TiNbRu2 (Pmma) by MACE-MPA-0 (machine-learned potential) → energy of formation -0.48 eV/atom
vacancy-ordered double perovskite Cs₂SnCl₆ by DFT-PBE (remark: doubtful) → hole mass (harmonic mean over directions) 2.208 m_e
In5GaAl2P6Sb2 (Pm) by DFT (r2SCAN) → volume 25.7 Å³/atom
MnFe₂Co₃Ni₆ (Pmm2, no. 25), in the MnFe₂Pt₃Ni₆ lattice by DFT-PBEsol → mean distance to the nearest neighbour 2.544 Å, mean distance from the Co site to its 12 nearest neighbours 2.572 Å
ordered CaSiSe₁.₅Te₁.₅ (Cm, no. 8), in the Ca₂Ge₂Se₃Te₃ lattice by DFT-PBE → density of states within about 0.2 eV of the Fermi level 0.229 states/eV per atom
Cr2Si (P-3m1), -2.4% biaxial strain in the (11-20) plane by PET-OMat-S (machine-learned potential) → energy relative to the unstrained cell 13.30 meV/atom, mean in-plane stress, positive in tension -7.971 GPa
NbMoS3Se (P3m1), at 1.5 GPa by r2SCAN+D3(BJ) → volume 18.7 Å³/atom
CdHg3S3Te (P3m1) by DFT (r2SCAN) (remark: without LO-TO splitting) → top optical phonon 276 cm-1
Fe4Ni (R-3m) by MACE-MPA-0 (machine-learned potential) → elastic constant C44 66.77 GPa, Poisson's ratio (Hill average) 0.304, longitudinal speed of sound in a polycrystal 5.851 km/s, transverse speed of sound in a polycrystal 3.105 km/s, elastic Debye temperature 454.0 K
Al2PAs (P-4m2), on the lattice of Ga2PAs by DFT (LDA) → mean electron mass 0.33 m_e
SnSi₅Ge₆ (Pm, no. 6), +3.6% shear, axes [010] and [100] by PET-OMat-S (machine-learned potential) → energy relative to the unstrained cell 4.554 meV/atom, shear stress 1.742 GPa
Sr₂FeF₆ (Cmce, no. 64) by PBE+U → lattice constant a 16.96 Å, lattice constant b 5.810 Å, lattice constant c 5.807 Å
γ-In₂S₃ (P3̄m1, no. 164), ε_biax = +2% in the (0001) plane, all other strains zero by PBE+D3(BJ) → energy relative to the unstrained cell 7.950 meV/atom, mean in-plane stress, positive in tension 2.793 GPa
ordered Ta₀.₅Nb₀.₅P (Pc, no. 7) by LAK → calculated band gap 0.00 eV
TaW (Pm3̄m, no. 221) by DFT (LDA) → density of states within about 0.2 eV of the Fermi level 0.629 states/eV per atom, mean Fermi velocity 7.703 10⁵ m/s, shear modulus (Hill average) 91.11 GPa, Young's modulus (Hill average) 246.6 GPa, energy relative to the Cmmm structure -34.73 meV/atom, Poisson's ratio (Hill average) 0.354
InAl₂As₃ (I4̄m2, no. 119) by HSE06@PBE → calculated smallest direct gap 1.941 eV
TlAu₃O₂ (P3̄m1, no. 164) by DFT-PBE → density 10.15 g/cm³, mean distance to the nearest neighbour 2.312 Å, lattice constant a 6.208 Å, lattice constant c 4.054 Å, mean distance from the Tl site to its 18 nearest neighbours 3.718 Å
LiNbO₃ (Cmcm, no. 63) by MACE-MPA-0 (machine-learned potential) → volume 14.6 Å³/atom; vs observed: LiNbO3 (R3c): volume = 10.62 Å³/atom (300 K, diffraction)
ordered Sn₀.₁Ge₀.₇Si₀.₂ (R3m, no. 160) by revTPSS → density of states within about 0.2 eV of the Fermi level 0.054 states/eV per atom
ordered In₀.₂₅Al₀.₇₅P (Pm, no. 6) by DFT-PBEsol → volume 21.6 Å³/atom
Ni₆HgSn (R3̄m, no. 166) by DFT-PBEsol → lattice constant a 4.140 Å, lattice constant c 20.31 Å, density 11.10 g/cm³, mean distance to the nearest neighbour 2.513 Å
SrHfCo₂Ga₁₀ (Pmmm, no. 47) by DFT-PBEsol (remark: doubtful: it includes the strain energy of another functional's geometry) → energy of formation -0.34 eV/atom
TiO₂ (Fd3̄m, no. 227) by DFT (LDA) (remark: doubtful) → energy of formation -3.18 eV/atom; vs observed: TiO2 (phase not stated): formation enthalpy = -938.7 kJ/mol (298 K)
B20 CoSi (P2₁3, no. 198), -4.5% [110] uniaxial strain by DFT-PBEsol → volume 10.3 Å³/atom